Compound & Symmetry & Case & Theory & Remark & Result & experimental value \\
\hline
CuInTe$_{2}$ & I-42d, #122 & - & WC & - & volume per atom 30.3 Å3/atom & volume 29.33 Å³/atom (diffraction) \\
Fe3Pd & Pm-3m & - & PW91 & not the ground state & average DOS within approximately ±0.2 eV of the Fermi level 1.155 states/eV per atom; average v$_{F}$ 3.023 10⁵ m/s; spin polarization near the Fermi level -72.63 %; maximum atom-resolved spin moment 2.713 μ_B & - \\
beta-Sn & I4$_{1}$/amd, #141 & - & RPBE & - & average DOS within approximately ±0.4 eV of the Fermi level 0.494 states/eV per atom & - \\
HfWO5 & Pmn21 & - & DFT-r2SCAN & - & longest W–X distance (X = first-shell neighbor) 2.161 Å & - \\
SnCdSSe & P4/mmm, #123 & - & DFT (LDA) & - & formation energy -0.45 eV atom⁻¹ & - \\
InSb & F-43m & on the lattice of GaSb & DFT-PBEsol & - & calculated VBM–CBM gap 0.78 eV & unstrained InSb (zincblende, F-43m): band gap 0.18 eV (298 K) \\
HfSiO$_{4}$ & R-3m, #166 & - & HSE06@PBE & - & calculated direct gap E$_{g}$,dir 3.408 eV & - \\
Cd$_{2}$PCl & - & freestanding sheet, +2.4% uniaxial strain in its plane, at right angles to a shortest lattice vector, other dimensions held & DFT-PBEsol & doubtful & work function Φ 4.71 eV & - \\